Calculated properties

Formula  Symmetry  System  Theory  Remark  Result  experiment
orthorhombic barium manganese fluoride  Cmc21  -  revPBE+D3  -  spin magnetic moment of Mn 4.13 μB  ordered moment 4.8 μB (for Mn, neutron diffraction)
spinel Tm2CdS4  -  at the r2SCAN geometry  r2SCAN0  4f levels left out  calculated direct gap E_g^dir 3.11 eV  optical gap 2.4 eV (spinel, approximate, optical absorption)
monoclinic CDP  P21/m  -  HSE06+D3  -  formation enthalpy -2.0 eV atom⁻¹  formation enthalpy -374 kcal/mol, or -2.027 eV/atom (298 K)
α-iron tetraphosphide  -  -  PBE  -  calculated direct gap E_g^dir 0.92 eV  band gap 0.32 eV (monoclinic, 300 K, thermal gap, twice the resistivity activation energy, resistivity vs temperature)